cubic Ge3Sb4O12 (I-43d, cubic); DFT (r2SCAN); ε_∞ 3.87; ionic contribution to the dielectric constant 6.97; refractive index 1.97; birefringence 0.000; reflectivity below the band gap 0.106; electronic part of the polarisability (α_el) 34.3 Å³ per formula unit
C7H7MgNO6 (C2/c); r²SCAN and r²SCAN+rVV10; ε_∞ 2.71; ionic contribution to the dielectric constant 1.83; refractive index 1.65; birefringence 0.285; reflectivity below the band gap 0.060; electronic part of the polarisability (α_el) 17.4 Å³ per formula unit
1T-hafnium(IV) sulfide (P-3m1, trigonal); hybrid DFT (HSE06); ε_∞ 6.87; refractive index 2.62; birefringence 0.695; reflectivity below the band gap 0.200; electronic part of the polarisability (α_el) 10.6 Å³ per formula unit [experiment: electronic permittivity 6.2 (in the basal plane), refractive index 2.49]
monoclinic SrHfP2O8 (C2/c, monoclinic); hybrid DFT (HSE06); ε_∞ 2.73; refractive index 1.65; birefringence 0.027; reflectivity below the band gap 0.061; electronic part of the polarisability (α_el) 14.6 Å³ per formula unit
monoclinic SrTeSe2 (Pm, monoclinic); r²SCAN and r²SCAN+rVV10; ε_∞ 11.3; ionic contribution to the dielectric constant 16.9; refractive index 3.36; birefringence 1.404; reflectivity below the band gap 0.293; electronic part of the polarisability (α_el) 22.5 Å³ per formula unit
monoclinic Sn2ZrCu2S5 (C2/m, monoclinic); DFT (r2SCAN) (remark: has imaginary modes); ε_∞ 13.1; refractive index 3.62; birefringence 0.631; reflectivity below the band gap 0.321; electronic part of the polarisability (α_el) 39.4 Å³ per formula unit; frequency of the highest polar LO mode 321 1/cm
Ca3Mn2O7 (I4/mmm); r²SCAN+U and PBEsol+U; ε_∞ 7.00; ionic contribution to the dielectric constant 26.4; refractive index 2.65; birefringence 0.174; reflectivity below the band gap 0.204; electronic part of the polarisability (α_el) 21.1 Å³ per formula unit
Ag2SeF6 (C2/m); hybrid DFT (HSE06); ε_∞ 3.03; refractive index 1.74; birefringence 0.064; reflectivity below the band gap 0.073; electronic part of the polarisability (α_el) 12.7 Å³ per formula unit
CdSe2O5 (C2/c); hybrid DFT (HSE06); ε_∞ 3.36; refractive index 1.83; birefringence 0.234; reflectivity below the band gap 0.086; electronic part of the polarisability (α_el) 12.8 Å³ per formula unit
2H-BaCoO3 (P63/mmc); PBEsol+U; ε_∞ 7.03; refractive index 2.65; birefringence 0.936; reflectivity below the band gap 0.205; electronic part of the polarisability (α_el) 10.2 Å³ per formula unit; frequency of the highest polar LO mode 670 1/cm
tetragonal lead zirconate titanate 50/50 (P4mm, tetragonal); hybrid DFT (HSE06); ε_∞ 5.50; refractive index 2.35; birefringence 0.046; reflectivity below the band gap 0.162; electronic part of the polarisability (α_el) 19.6 Å³ per formula unit [experiment: PbZr0.5Ti0.5O3 (alloy, P4mm): refractive index 2.54 (film, ellipsometry at 633 nm); PbZr0.5Ti0.5O3 (perovskite, P4mm): electronic permittivity 5.64 (film, spectroscopic ellipsometry)]
orthorhombic Tl2P2S6 (Immm, orthorhombic); hybrid DFT (HSE06); ε_∞ 5.10; refractive index 2.26; birefringence 0.236; reflectivity below the band gap 0.149; electronic part of the polarisability (α_el) 35.3 Å³ per formula unit
orthorhombic CuDyS2 (Pnma, orthorhombic); DFT (r2SCAN); ε_∞ 7.21; ionic contribution to the dielectric constant 7.56; refractive index 2.69; birefringence 0.180; reflectivity below the band gap 0.209; electronic part of the polarisability (α_el) 13.3 Å³ per formula unit
antiperovskite BiSr3N; hybrid DFT (HSE06); ε_∞ 8.91; refractive index 2.99; birefringence 0.000; reflectivity below the band gap 0.248; electronic part of the polarisability (α_el) 24.3 Å³ per formula unit
monoclinic SnTl2S3 (C2/m, monoclinic); hybrid DFT (HSE06); ε_∞ 7.18; refractive index 2.68; birefringence 0.102; reflectivity below the band gap 0.208; electronic part of the polarisability (α_el) 26.2 Å³ per formula unit
In2S3 (Cc); hybrid DFT (HSE06); ε_∞ 5.35; refractive index 2.31; birefringence 0.037; reflectivity below the band gap 0.157; electronic part of the polarisability (α_el) 18.3 Å³ per formula unit [experiment: In2S3 (β, I41/amd): electronic permittivity 6.5 (300 K, n-type); In2S3 (γ, P-3m1): refractive index 3.06 (300 K, As-doped)]